Calculated properties

DFT (PBEsol) predicts that VNb2Ta3N6 (space group P3, No. 143) has a density of states within about 0.4 eV of the Fermi level of 0.163 states/eV per atom.
DFT (PBEsol) gives alpha-Bi2O3 a volume of 16.2 Å³/atom. In experiments on it, the volume is 16.47 Å³/atom (diffraction).
DFT (PBEsol) predicts that cuprite (Cu2O) has a lattice constant a of 4.232 Å. In experiments on it, a = 4.27 Å (cubic, 300 K).
r2SCAN meta-GGA gives the ordered Ta0.2Nb0.8Ru(100) surface (space group C2/m, No. 12) (19.9 Å thin film) a surface energy of 2.47 J/m2.
DFT-LDA predicts that Bi substituting for Ti (site 2 of 2) in TiO2 (space group Cmmm) (under +3% of biaxial strain in the (110) plane, 1 in 8) (remark: doubtful) has a substitution energy of 6.86 eV.
r2SCAN meta-GGA gives the neutral oxygen self-interstitial (O_i) in ordered Ba0.5Sr0.5RuO3 (space group Amm2, No. 38) (supercell size: 30 atoms, reference: pure elements) a formation energy of 1.27 eV.
r2SCAN meta-GGA gives the neutral carbon self-interstitial (C_i) in rhombohedral Al4C3 (C-rich environment, 28 atoms per supercell) (remark: doubtful: it includes the strain energy of another functional's geometry) a formation energy of 3.87 eV.
r2SCAN meta-GGA gives a neutral tungsten-on-tantalum antisite defect (W_Ta) in MoWTaP3 (space group P3m1, No. 156) (supercell size: 24 atoms, reference: pure elements) a formation energy of 1.06 eV.
DFT-LDA gives a 2D slab of Zn2NCl (space group R3m, No. 160) (2-layer) a calculated band gap of 0.00 eV. Experimentally, bulk Zn2NCl (Pna21) has a band gap of 3.21 eV.
MACE-MPA-0 (machine-learned potential) predicts that a neutral copper-on-calcium antisite defect (Cu_Ca) in infinite-layer CuCaO2 (supercell size: 32 atoms, reference: pure elements) has a formation energy of 6.15 eV.
revPBE gives the (10-10) surface of Nb2C (space group P-3m1) (5.4 Å film) a work function of 2.72 eV.
HSE06@PBE gives ordered Cd0.5Zn0.5S0.5Se0.5 (space group P3m1, No. 156) a calculated widest gap near the Fermi level of 1.563 eV and a calculated gap between filled and empty levels of 1.563 eV. Experiment gives Cd0.5Zn0.5S0.5Se0.5 (wurtzite, P63mc) a band gap of 2.45 eV (film, 300 K, optical transmission).
DFT (PBE) gives the hexagonal WN(11-20) surface (space group P-6m2, No. 187) (7.2 Å thin film) a density of states within about 0.2 eV of the Fermi level of 0.614 states/eV per atom.
r²SCAN+rVV10 predicts that a 2D slab of CdCaI4 (space group P2/m, No. 10) (3-layer) has a calculated band gap of 2.80 eV.
DFT (PBE) gives the NbTi2Zr2N5(010) surface (space group Immm, No. 71) (8.8 Å thin film) (remark: doubtful: it includes the strain energy of another functional's geometry) a surface energy of 1.18 J/m2.
DFT (PBE) predicts that a neutral antimony monovacancy (V_Sb) (site 2 of 4) in ordered Ga0.4Al0.6As0.2Sb0.8 (space group Cm, No. 8) (30 atoms per supercell) has a calculated gap between filled and empty levels of 0.000 eV.